First-principles data

Task: estimate the r2SCAN+rVV10 result for monoclinic Ga$_{7}$AlSb$_{4}$As$_{4}$ (P2).
Answer: shear modulus 40 GPa and Young's modulus 100 GPa

Q: What does r2SCAN+U give for monoclinic CuVO$_{2}$ (C2/m)?
A: The volume is 11.3 Å³/atom.

Task: estimate the DFT-r2SCAN result for eakerite (Ca$_{2}$Al$_{2}$SnSi$_{6}$O$_{18}$(OH)$_{2}$·2H$_{2}$O).
Answer: formation energy -2.60 eV/atom

Q: What does DFT-PBEsol give for hexagonal ScZrN$_{2}$ (P6$_{3}$/mmc) (wavelength: 633, thickness: 10)?
A: The least plasma energy over polarisations is 3.65 eV, the ratio of the second-greatest to the greatest of the three principal plasma energies is 0.70, the width of the clear window above the lowest plasmon is 0.20 eV, the reflectance at 633 nm is 35 %, the plasmonic quality −ε1/ε2 at 633 nm is 0.00 and the lightness L* is 70.

Q: What does HSE06, with r2SCAN's spin-orbit correction give for CdZnGe2As4 (I-4) (wavelength: 850, thickness: 800, diameter: 10, bias: 2.8, gap: HSE06, bands: hse06)?
A: The calculated band gap in the photodiode is 0.72 eV.

Task: estimate the Boltzmann equation in r2SCAN+rVV10 result for orthorhombic zinc tin nitride (Pna2$_{1}$) (temperature: 300).
Answer: mean lattice thermal conductivity in r2SCAN with dispersion forces at 300 K 48.1 W/(m K), lattice thermal conductivity in its worst direction at 300 K by the Boltzmann equation in r2SCAN 47.18 W/(m K), ratio of the best direction's lattice thermal conductivity to the worst's at 300 K by the Boltzmann equation in r2SCAN 1.05, mean width of the phonons, as a share of their frequency, at 300 K by the Boltzmann equation in r2SCAN 0.38 % and share of the lattice thermal conductivity that is tunnelling between modes at 300 K by the Boltzmann equation in r2SCAN 0.41 %

Task: estimate the the Bethe-Salpeter equation (on r2SCAN's bands) result for forsterite (magnesium orthosilicate) (Pnma).
Answer: binding energy of the lowest singlet exciton by the Bethe-Salpeter equation 0.765 eV, best-polarised oscillator strength of the first bright exciton 1.9 per nm³, total oscillator strength of the first bright exciton 0.63 per nm³, separation of the lowest singlet from the first that isn't dark 495 meV and height of the first bright exciton above the lowest singlet 495 meV

Task: estimate the HSE06+D3 result for trigonal selenium disulfide (P$\bar{3}$m1).
Answer: volume 19.8 Å³/atom

Q: What does DFT-r2SCAN give for the (100) facet of cubic PdCdAs (F$\bar{4}$3m)?
A: The surface energy is 0.73 J/m2.

Q: What does r2SCAN+rVV10 give for hexagonal hafnium oxysulfide (P6$_{3}$mc)?
A: The formation energy is -2.72 eV/atom.

Task: estimate the DFT-r2SCAN result for α-tungsten monoboride (I4$_{1}$/amd).
Answer: spin polarisation of the current, negative for the minority spin 0.00 %, lowest plasma frequency of any direction 4.97 eV, highest plasma frequency of any direction 6.31 eV, resistivity times mean free path 10.6 10⁻¹⁶ Ω m², resistivity times mean free path, along the best axis 9.3 10⁻¹⁶ Ω m² and resistivity times mean free path, along the worst axis 14.5 10⁻¹⁶ Ω m²

Q: What does DFT-r2SCAN give for cubic FeBe$_{4}$Si (F$\bar{4}$3m)?
A: The density is 4.07 g/cm³, the energy above competing phases is -25 meV/atom and the cohesive energy is 4.25 eV/atom.

Task: estimate the DFT-r2SCAN result for the (110) surface of Zr8Re (C2/m).
Answer: surface energy 1.74 J/m2

Task: estimate the DFT-r2SCAN result for monoclinic Ti$_{2}$O$_{2}$N (C2/m).
Answer: shear modulus 106 GPa and Young's modulus 272 GPa

Task: estimate the vdW-DF-cx result for Ga2MoS2 (P63/mmc).
Answer: density 5.44 g/cm³, energy above competing phases 164 meV/atom and states at Fermi level 0.35 per eV per atom

Task: estimate the r2SCAN+rVV10 result for cubic Sc$_{2}$Hg$_{2}$O (Fd$\bar{3}$m).
Answer: frequency of ⁴⁵Sc's highest NQR line 13.33 MHz

Q: What does DFT-r2SCAN give for HfMo2N4 (Pnnm)?
A: The density is 8.99 g/cm³, the cohesive energy is 6.35 eV/atom and the states at Fermi level is 0.007 per eV per atom.

Task: estimate the DFT-HSE06 result for rhombohedral LiBeSb (R3m).
Answer: calculated band gap 1.45 eV

Task: estimate the DFT-r2SCAN result for orthorhombic MgCoB$_{4}$ (Pbam).
Answer: volume 8.4 Å³/atom

Q: What does r2SCAN with the gap of HSE06, with independent particles give for rhombohedral tungsten disulfide (R3m)?
A: The highest principal long-wave refractive index is 3.59 and the energy of the single oscillator that stands for its dispersion is 4.4 eV.

Experimentally, NaN3 (C2/m) has a bulk modulus of 17.56 GPa (equation of state).
Task: estimate the DFT-r2SCAN result for cubic sodium azide (Pa$\bar{3}$).
Answer: bulk modulus 27 GPa

Q: What does Boltzmann equation in r2SCAN+rVV10 give for rhombohedral Al$_{3}$SnGeSb$_{3}$ (R3m) (temperature: 300)?
A: The mean lattice thermal conductivity in r2SCAN with dispersion forces at 300 K is 34.9 W/(m K), the lattice thermal conductivity in its worst direction at 300 K by the Boltzmann equation in r2SCAN is 25.67 W/(m K), the ratio of the best direction's lattice thermal conductivity to the worst's at 300 K by the Boltzmann equation in r2SCAN is 1.54, the mean width of the phonons, as a share of their frequency, at 300 K by the Boltzmann equation in r2SCAN is 0.31 % and the share of the lattice thermal conductivity that is tunnelling between modes at 300 K by the Boltzmann equation in r2SCAN is 0.67 %.

In experiments on CaC6 (R-3m), the superconducting temperature is 11.4 K (specific heat).
Q: What does isotropic Eliashberg theory in r2SCAN give for hexagonal CaC$_{6}$ (P6$_{3}$/mmc) (spin-orbit: if heavy)?
A: The superconducting temperature by isotropic Eliashberg theory is 13.8 K.

Q: What does DFT-r2SCAN give for cubic MgZn$_{3}$O$_{4}$ (Pm$\bar{3}$m) (temperature: 300)?
A: The lattice thermal conductivity along c at 300 K by the Boltzmann equation in r2SCAN is 13.03 W/(m K).

Task: estimate the HSE06+D3 result for rhombohedral indium(III) selenide (R$\bar{3}$m).
Answer: net magnetic moment 0.00 μB/atom

Q: What does DFT-HSE06 give for Zn3CoTe4 (P-43m)?
A: The calculated band gap is 2.13 eV.

Q: What does r2SCAN+rVV10 give for the (1$\bar{2}$0) facet of triclinic Lu$_{4}$Zr$_{3}$O$_{12}$ (P$\bar{1}$)?
A: The surface energy is 1.34 J/m2.

Q: What does DFT-r2SCAN give for tetragonal Na$_{2}$AgPS$_{4}$ (I$\bar{4}$2m)?
A: The shear modulus is 10 GPa and the Young's modulus is 27 GPa.

Task: estimate the DFT-r2SCAN result for orthorhombic Cs$_{2}$GeICl$_{3}$ (Pnma) (window: 120 400) (remark: with a line 99% as strong at 243 cm⁻¹).
Answer: strongest Raman line between 120 and 400 cm⁻¹ 209 cm⁻¹

Experimentally, TiOF (rutile, P42/mnm) has a density of 4.22 g/cm³ (X-ray density, X-ray cell).
Q: What does r2SCAN+rVV10 give for monoclinic titanium(III) oxyfluoride (P2$_{1}$/c)?
A: The density is 4.03 g/cm³, the energy above competing phases is 23 meV/atom, the cohesive energy is 6.29 eV/atom and the states at Fermi level is 0.33 per eV per atom.

Task: estimate the r2SCAN+rVV10 result for rhombohedral KOsO$_{3}$ (R$\bar{3}$).
Answer: largest atomic moment 1.14 μB, magnetisation 0.00 T and lead of parallel spins over the best other order -196 meV per magnetic atom

Q: What does DFT-r2SCAN give for orthorhombic MgIn$_{2}$GeP$_{4}$ (Pmn2$_{1}$)?
A: The shear modulus is 34 GPa and the Young's modulus is 89 GPa.